Compound  Space group  Method  Bulk modulus B [GPa]  experiment
Zn$_{3}$CdHg$_{2}$S$_{6}$  P1  PET-OMat-S (machine-learned potential)  58  -
ordered Hf$_{0.5}$Ti$_{0.5}$Si$_{2}$  P2/c  SevenNet-0 (machine-learned potential)  137  -
TiAl$_{3}$O$_{6}$  R3  SevenNet-0 (machine-learned potential)  198  -
ZrTaNb$_{4}$N$_{6}$  Cm  PET-MAD-S 1.6 (machine-learned potential)  252  -
FeCoNi  Imm2  PET-OMat-S (machine-learned potential)  61  FeCoNi (alloy, Fm-3m): bulk modulus = 177 GPa (from single-crystal sound velocities)
CoB$_{4}$  Pnnm  SevenNet-0 (machine-learned potential)  209  -
rock-salt SrSe  Fm-3m  PET-OMAD-S+D3(BJ) (machine-learned potential)  53  bulk modulus = 46.7 GPa (298 K, isothermal)
cubic Rb$_{2}$PtI$_{6}$  -  BLYP  13  -